Computed values

compound; space group; case; theory; result; lab value
orthorhombic HgP2; No. 33; -; r2SCAN+rVV10; mean atomic volume 22.7 Å³/atom; -
hexagonal GdNbB4; No. 191; -; r²SCAN; "theoretical density 7.70 g/cc; cohesive energy (E_coh) 6.62 eV per atom; density of states at the Fermi level 0.15 per eV per atom"; -
tetragonal PdXe2F2; No. 139; -; r²SCAN; "maximum atomic magnetic moment μ_max 0.07 μB; J_s 0.01 T; Fermi-level spin polarization magnitude 72 %; E(lowest non-FM order) − E(FM) 6 meV per magnetic atom"; -
alabandite (MnS); -; -; GGA-PBE; net magnetic moment μ 2.50 Bohr magnetons per atom; -
tetragonal SrAgPoF; No. 129; -; r2SCAN+rVV10; mean atomic volume 23.4 Å³/atom; -
orthorhombic KFePdF6; No. 51; -; HSE; "maximum atomic magnetic moment μ_max 4.08 μB; J_s 0.00 T; E(lowest non-FM order) − E(FM) -110 meV per magnetic atom"; -
Na3Li5F8; F222; -; HSE; calculated VBM–CBM gap 9.89 eV; -
CsLuF4; P-3m1; -; r2SCAN+rVV10; mean atomic volume 17.4 Å³/atom; -
NaErSe2; R-3m; -; r2SCAN+rVV10; E_f -1.99 eV per atom; -
rhombohedral Co3(BO3)2; No. 161; -; r2SCAN+U; mean atomic volume 10.7 Å³/atom; Co3(BO3)2 (Pnnm): volume = 9.49 Å³/atom (diffraction)
monoclinic Li4CuCl5; No. 10; ion: Li, by: vacancy; the learned potential PET-MAD (on structures that it relaxed and DFT didn't); "lithium vacancy migration energy E_m (machine-learning interatomic potential) 0.34 eV; ML-potential V_Li diffusion barrier E_mig for transport in all three directions 0.79 eV"; -
monoclinic Li2TlBO3; No. 12; -; r²SCAN; mean atomic volume 15.4 Å³/atom; -